DFT results

monoclinic Al$_{11}$RuY [C2/m] by r2SCAN meta-GGA → formation energy -0.29 eV/atom
orthorhombic platinum diarsenide (PtAs$_{2}$) [Pnnm] by r2SCAN meta-GGA → formation energy -0.56 eV/atom [lab value: PtAs2 (Pa-3): formation enthalpy = -176 kJ/mol (give or take 0.051, at 298 K, from decomposition pressures by torsion effusion)]
Ti4Pt2O [Fd-3m] by r2SCAN meta-GGA → formation energy -1.47 eV/atom
tetragonal MgCaS$_{2}$ [P4/mmm] by r2SCAN meta-GGA → formation energy -1.99 eV/atom
Rb2LiCrCl6 [P-3m1] by r2SCAN+U+rVV10 → formation energy -1.95 eV/atom
La2RuGa2 [C2/m] by r2SCAN meta-GGA → formation energy -0.59 eV/atom
Pr2NpO6 [Pnnm] by r2SCAN meta-GGA → formation energy -3.39 eV/atom
tetragonal Pd$_{4}$CaAs$_{2}$ [P4$_{2}$/mnm] by r2SCAN meta-GGA → formation energy -0.70 eV/atom